cubic Ba2ZrMnO6 (Fm-3m) / HSE06 (remark: not the ground state; without LO-TO splitting) / highest phonon wavenumber at q = 0 (without LO–TO splitting): 763 1/cm
trigonal Ga2Al2AsBi3 (P3m1) / optPBE-vdW (remark: without LO-TO splitting) / highest phonon wavenumber at q = 0 (without LO–TO splitting): 281 1/cm
B2 RhAl (Pm-3m), (111) biaxial strain, ε = +2% / HSE06 (remark: without LO-TO splitting) / highest phonon wavenumber at q = 0 (without LO–TO splitting): 300 1/cm
WC-type NbN / PBEsol (remark: without LO-TO splitting) / highest phonon wavenumber at q = 0 (without LO–TO splitting): 547 1/cm
tetragonal AgCd2InS4 (I-42m), (001) biaxial strain, ε = -1.5% / PET-OMat-S (machine-learned potential) (remark: without LO-TO splitting) / highest phonon wavenumber at q = 0 (without LO–TO splitting): 296 1/cm
trigonal InGa2Al3As6 (P3m1), (0001) biaxial strain, ε = +4.5% / HSE06 (remark: without LO-TO splitting) / highest phonon wavenumber at q = 0 (without LO–TO splitting): 370 1/cm
trigonal Ta2W3Mo4 (P-3m1) / MACE-MPA-0 (machine-learned potential) (remark: without LO-TO splitting) / highest phonon wavenumber at q = 0 (without LO–TO splitting): 242 1/cm
pseudocubic Si3P4 (P-43m) / PBEsol (remark: without LO-TO splitting) / highest phonon wavenumber at q = 0 (without LO–TO splitting): 507 1/cm [observed: Si3P4 (P-43m): highest zone-centre phonon 494 cm⁻¹ (nanostructure, infrared absorption)]
orthorhombic Ti2Cr (Cmcm) / PBEsol (remark: without LO-TO splitting) / highest phonon wavenumber at q = 0 (without LO–TO splitting): 272 1/cm
tetragonal Sc2NiIn (P4/mmm) / LDA (remark: without LO-TO splitting) / highest phonon wavenumber at q = 0 (without LO–TO splitting): 261 1/cm
BeZnS2 (Pmc21) / PET-OMat-S+D3(BJ) (machine-learned potential) (remark: without LO-TO splitting) / highest phonon wavenumber at q = 0 (without LO–TO splitting): 591 1/cm
orthorhombic InSbSe3 (Cmc21) / r2SCAN+D3(BJ) (remark: without LO-TO splitting) / highest phonon wavenumber at q = 0 (without LO–TO splitting): 226 1/cm
rhombohedral ordered Mg0.2Hg0.6Zn0.2Te (R3m), at p = 1.5 GPa / PET-OMat-S (machine-learned potential) (remark: without LO-TO splitting) / highest phonon wavenumber at q = 0 (without LO–TO splitting): 266 1/cm
CdGaAlSSe3 (P1) / SevenNet-0 (machine-learned potential) (remark: without LO-TO splitting) / highest phonon wavenumber at q = 0 (without LO–TO splitting): 383 1/cm
rhombohedral ordered Sr0.5Ba0.5Se0.5Te0.5 (R3m) / PET-OMat-S+D3(BJ) (machine-learned potential) (remark: without LO-TO splitting) / highest phonon wavenumber at q = 0 (without LO–TO splitting): 142 1/cm
KNbO3 (P4mm), -4.5% uniaxial strain along [001], other dimensions held / HSE06 (remark: doubtful: two programs disagree under PBEsol; without LO-TO splitting) / highest phonon wavenumber at q = 0 (without LO–TO splitting): 507 1/cm [observed: unstrained KNbO3 (orthorhombic perovskite, Amm2): highest zone-centre phonon 602 cm⁻¹ (ceramic, 300 K, Raman scattering)]